Simulation summary

GeLa2NiO6 (space group P4/mmm) was studied in DFT-LDA, where its magnetic moment equals 0.1 Bohr magnetons per atom.

Within DFT (PBE), CaO6PbRu2 (space group I-42m) (in the unit cell of SrPbRu2O6) is found to have a magnetic moment of 0.4 Bohr magnetons per atom.

Within r2SCAN meta-GGA, Co3FeGeSi3 (space group R3) is found to have a magnetic moment of 0.4 Bohr magnetons per atom.

Within rVV10, MnBr2 (space group C2/m) (+0.8% biaxial strain in the (001) plane) is found to have a magnetic moment of 0.0 Bohr magnetons per atom.

Within DFT (PBEsol), NdOCl (space group P4/nmm) (+1.5% uniaxial strain along [100], other dimensions held) is found to have a magnetic moment of 1.0 Bohr magnetons per atom.

Within DFT (PBE), PdCo (space group P-3m1) (-2% biaxial strain in the (0001) plane) (remark: not the ground state) is found to have a magnetic moment of 0.0 Bohr magnetons per atom. Experimentally, unstrained PdCo (phase not stated) has a saturation moment per atom of 1.16 μB.

Sr2RuNbO6 (space group P4/mmm) was studied in DFT (PBEsol), where its magnetic moment equals 0.1 Bohr magnetons per atom.

Within DFT (PBE), CLaMn2 (space group P6222) is found to have a magnetic moment of 1.2 Bohr magnetons per atom.

Within r2SCAN meta-GGA, Co3Fe (space group Pmm2) (-3% (010) biaxial strain) is found to have a magnetic moment of 2.0 Bohr magnetons per atom.

Within DFT (PBE), CoMnPr (space group Ima2) (remark: doubtful) is found to have a magnetic moment of 0.0 Bohr magnetons per atom.

L10 FePd (space group P4/mmm) (spins alternating (001) planes) was studied in DFT (PBE), where its magnetic moment equals 0.0 Bohr magnetons per atom. When FePd (alloy, Fm-3m) is measured, the saturation moment per atom is 1.685 μB (magnetic induction).

Within DFT (PBEsol), ReSTe (space group P-6m2) is found to have a magnetic moment of 0.0 Bohr magnetons per atom.